Crystal, Symmetry, Case, experimental value, Functional, Result
NiPd3, R-3m, -, -, DFT (r2SCAN), volume per atom 14.1 Å3/atom
Ce3PuO8, Cmmm, -, -, DFT (r2SCAN), heat of formation -3.68 eV per atom
Na5TlO4, Pnc2, -, -, DFT (r2SCAN), magnetization M 0.00 Bohr magnetons per atom
PtTeCl, Pnma, -, -, HSEsol, "calculated smallest direct band-gap energy E_g,dir 1.20 eV; calculated SOC-corrected band gap 1.04 eV; mass density 7.99 g/cm^3; formation energy with respect to competing phases 77 meV/atom"
NbNi3B4, P63/m, -, -, DFT (PBE), heat of formation -0.39 eV per atom
Ta6Os2PdSe, P4/nmm, -, -, DFT (PBE), magnetization M 0.00 Bohr magnetons per atom
hawleyite (cadmium(II) sulfide), -, no spin, "CdS (F-43m): formation enthalpy = -148 kJ/mol (give or take 0.022, at 298 K, by oxide melt solution calorimetry)", r²SCAN+rVV10, heat of formation -0.78 eV per atom
YAl, Cmcm, -, -, DFT (PBE), saturation magnetic polarisation J_s 0.05 T; abs((N_↑ − N_↓)/(N_↑ + N_↓)) at E_F 17 %; energy gain of the FM state over the most stable alternative spin configuration 1 meV per magnetic atom
La4N2Te3, Pnnm, -, -, hybrid DFT (HSE06), magnetization M 0.00 Bohr magnetons per atom
NaCuSe, P4/nmm, -, -, DFT (r2SCAN), heat of formation -0.72 eV per atom
RbLi2Bi, Pmmn, -, -, r²SCAN+rVV10, volume per atom 30.6 Å3/atom
rhombohedral KAsF6, R-3, compare: mixture, -, LDA against the same mixture, formation energy with respect to competing phases (LDA) -253 meV/atom
SrZnGe, P63/mmc, -, -, DFT (r2SCAN), mass density 5.08 g/cm^3; cohesion energy 2.99 eV per atom; density of states at the Fermi level 0.282 per eV per atom
NaSnP, P6_3mc, -, -, DFT (PBE), magnetization M 0.00 Bohr magnetons per atom
SrFe2Si2O8, P-3, -, -, r²SCAN+U, heat of formation -2.63 eV per atom
SrAg6O8, C2/m, -, -, DFT (r2SCAN), volume per atom 15.0 Å3/atom
TiFe5Al2, I4_1/amd, -, -, DFT (r2SCAN), maximum magnetic moment on an individual atom 2.61 μ_B; saturation magnetic polarisation J_s 1.22 T; abs((N_↑ − N_↓)/(N_↑ + N_↓)) at E_F 37 %
BiOSe, C2/m, -, -, hybrid DFT (HSE06), calculated energy gap 1.15 eV
K2CoO2, Pnma, -, -, DFT (r2SCAN), mass density 3.09 g/cm^3; cohesion energy 3.76 eV per atom
Cs2MgMnF6, P4/mmm, -, -, hybrid DFT (HSE06), "decrease in HSE06 E_g on switching to the FM configuration 0.92 eV; E_g (HSE06, FM) 5.66 eV"
SrCaFe2O4, P4/mmm, -, -, r²SCAN+U+rVV10, "calculated smallest direct band-gap energy E_g,dir 1.65 eV"
paratellurite (tellurium(IV) oxide), -, -, cohesive energy = 3.57 eV per atom (heats of formation), diffusion Monte Carlo on cohesion (with LDA's fixed nodes), atomisation energy per atom calculated with diffusion QMC 3.50 eV per atom
CaMgMnBi2, P-3m1, -, -, hybrid DFT (HSE06), "calculated smallest direct band-gap energy E_g,dir 1.01 eV; mass density 6.04 g/cm^3"
NaLi2YSb2, P-3m1, -, -, hybrid DFT (HSE06), volume per atom 22.7 Å3/atom
YbAg, Cmcm, -, -, DFT (r2SCAN), magnetization M 0.00 Bohr magnetons per atom
antifluorite disodium oxide, -, -, -, DFT (r2SCAN), shear modulus μ 34.8 GPa; elastic modulus 86 GPa
TlBi3O4Br4, Amm2, -, -, hybrid DFT (HSE06), calculated energy gap 1.95 eV
titania-II, Pbcn, -, density = 4.37 g/cm³ (srilankite); TiO2 (phase not stated): cohesive energy = 6.62 eV per atom, DFT (r2SCAN), mass density 4.33 g/cm^3; formation energy with respect to competing phases 8 meV/atom; cohesion energy 6.77 eV per atom
Hf3Ti2Ga4, P6_3/mcm, -, -, DFT (r2SCAN), magnetization M 0.30 Bohr magnetons per atom
tungsten(IV) oxydichloride, C2/c, -, WOCl2 (monoclinic): density = 5.92 g/cm³, r²SCAN+U, mass density 4.61 g/cm^3
AgMnSeI, Cc, -, -, DFT (r2SCAN), "calculated smallest direct band-gap energy E_g,dir 2.14 eV"
As4OS3·H2O, P1, -, -, r²SCAN+rVV10, mass density 3.31 g/cm^3; formation energy with respect to competing phases 46 meV/atom; cohesion energy 3.43 eV per atom